At the LDA level, MnNi2Al (space group P4/mmm) shows a formation enthalpy of -0.30 eV atom⁻¹. In the lab, MnNi2Al (alloy, Pm-3m) shows a formation enthalpy of -128 kJ/mol, or -0.3317 eV/atom (high-temperature direct reaction calorimetry).

According to r²SCAN, VBr$_2$Cl (space group Ama2) (using the TiBr$_2$Cl cell parameters) has a DOS within ~0.2 eV of E$_F$ of 0.476 states/eV per atom, a spin polarization near the Fermi level of 100 % and a maximum atom-resolved spin moment of 1.854 μB.